Simulation summary

GGA-PBEsol predicts that hexagonal Mg₂OS (space group P6̄m2, No. 187) (at a pressure of 10 GPa) has a volume of 12 Å³/atom. GGA-PBE gives trigonal ordered Mg₀.₅Zn₀.₅Se (space group P3m1, No. 156) (+0.75% [0001] uniaxial strain) a volume of 25 Å³/atom. Stillinger-Weber (force field) gives Cd4SSe3 (space group P3m1) a volume of 27 Å³/atom. GGA-PBEsol gives tetragonal HfNb₃O₈ (space group P4̄2m, No. 111) a volume of 11 Å³/atom. RPBE predicts that cubic SrSnO₃ has a volume of 15 Å³/atom. In the lab, SrSnO3 (Pnma) shows a volume of 13.13 Å³/atom (diffraction). rev-vdW-DF2 gives hexagonal TaWSe₂Te₂ (space group P6̄m2, No. 187) a volume of 24 Å³/atom. r2SCAN+D3(BJ) gives orthorhombic NaBiS₂ (space group Fddd, No. 70) a volume of 23 Å³/atom. GGA-PBE predicts that trigonal NaAsSeTe (space group P3m1, No. 156) has a volume of 35 Å³/atom. GGA-PBE predicts that orthorhombic ordered In₀.₈Al₀.₂P (space group Imm2, No. 44) (biaxial ε∥ = -0.8%, (100) plane) has a volume of 25 Å³/atom. PET-OMat-S (machine-learned potential) gives tetragonal ordered In₀.₂₅Ga₀.₇₅Sb (space group I4̄2m, No. 121) (ordered, space group I4̄2m) a volume of 32 Å³/atom. GGA-PBEsol predicts that tetragonal BaHf₃O₆ (space group P4/mmm, No. 123) has a volume of 14 Å³/atom. MACE-MPA-0 (machine-learned potential) gives trigonal TaWCrC (space group P3̄m1, No. 164) (P3̄m1-ordered, unlike-pair fraction 0%) a volume of 13 Å³/atom. MS2 predicts that tetragonal Pb₃Hf₂TiO₉ (space group P4/mmm, No. 123) has a volume of 13 Å³/atom. GGA-PBEsol predicts that monoclinic ordered Hf₀.₅Zr₀.₅O₂ (space group Pc, No. 7) (-1.6% [001] uniaxial strain) has a volume of 11 Å³/atom. PET-OMat-S (machine-learned potential) predicts that monoclinic LuSbPNF₂ (space group Pm, No. 6) (biaxial ε∥ = +2.4%, (010) plane) has a volume of 19 Å³/atom. r²SCAN gives cubic Ga₄C (space group P4̄3m, No. 215) (at a pressure of 6 GPa) a volume of 15 Å³/atom. PW91 predicts that orthorhombic ordered Ge₀.₂₅Si₀.₇₅O₂ (space group Pmmm, No. 47) has a volume of 9 Å³/atom. PET-OMAD-S (machine-learned potential) gives monoclinic ordered CuAsS₁.₅Te₀.₅Se (space group Cm, No. 8) a volume of 23 Å³/atom. GGA-PBEsol predicts that IrMn (space group P4/mmm) (remark: doubtful: the run may have ended in a false, metastable or unconverged electronic or spin state) has a volume of 13 Å³/atom. In experiments on it, the volume is 13.53 Å³/atom (diffraction). GGA-PBEsol predicts that GaAl7As8 (space group P-4m2) (+2% biaxial strain in the (001) plane) has a volume of 23 Å³/atom. GGA-PBE gives tetragonal FeMn₂Ni (space group P4/mmm, No. 123) a volume of 11 Å³/atom. GGA-PBE gives trigonal K₃BrI₂ (space group P3̄m1, No. 164) a volume of 43 Å³/atom. MS2 gives InN (space group F-43m) (+3% uniaxial strain along [110]) a volume of 16 Å³/atom. Experimentally, unstrained InN (P63mc) has a volume of 15.39 Å³/atom (diffraction). RPBE predicts that orthorhombic PdNiAg₂ (space group Pmmm, No. 47) (biaxial ε∥ = +0.8%, (010) plane) has a volume of 16 Å³/atom.